First-principles data

Hf2Co3Al in Cmmm
functional: r²SCAN
density ρ: 10.72 g/cm^3
mean NN distance: 2.619 Å
cell length a: 4.321 Å
b-axis length: 12.94 Å
c lattice constant: 3.107 Å
mean bond length between the Hf site and its 8 nearest neighbours: 2.665 Å

InSn in Pm-3m
functional: LDA
volume per atom: 25.1 A^3/atom

OsGe in P213
functional: PET-MAD-S 1.6 (machine-learned potential)
lowest optical-branch frequency at the BZ center (negative for an imaginary mode): 102.4 cm⁻¹

Si in Ia-3, -1% biaxial strain in the (111) plane
functional: r²SCAN
strain energy per atom: 2.542 meV atom⁻¹
mean in-plane stress σ∥ (positive = tensile): -2.253 GPa

Cd4SnSe5 in Imm2
functional: PBEsol
remark: doubtful
mean high-frequency relative permittivity: 8.266
long-wavelength index of refraction (isotropic average): 2.875

CdSnPAs in Cc
functional: r²SCAN
electron effective mass: 0.03 m0

silver indium telluride in I-42d, -0.8% biaxial strain in the (100) plane
functional: M11
calculated electronic band gap: 5.05 eV
experiment: unstrained AgInTe2 (I-42d): band gap = 0.96 eV

CsRbOsO4 in I-4
functional: HISS+SOC
calculated lowest direct bandgap: 3.396 eV
Voigt–Reuss–Hill shear modulus: 3.45 GPa
Young's modulus E in the Hill approximation: 9.62 GPa
stiffness matrix element C11: 28.26 GPa
stiffness matrix element C12: 11.80 GPa
stiffness matrix element C13: 10.82 GPa

NbCdI4 in C2/m
functional: rVV10
electronic DOS in a window of about ±0.2 eV centered on the Fermi energy: 0.745 states/eV per atom

K2SnGeTe4 in Fmm2
functional: r²SCAN
formation energy from the elements: -0.50 eV per atom

TiSnPtSe6 in Cm
functional: rVV10
Voigt–Reuss–Hill shear modulus: 18.22 GPa
Young's modulus E in the Hill approximation: 47.23 GPa
Voigt-Reuss-Hill Poisson ratio ν_VRH: 0.296

CoVO3 in Cmcm
functional: PBEsol
remark: doubtful
K0: 141 GPa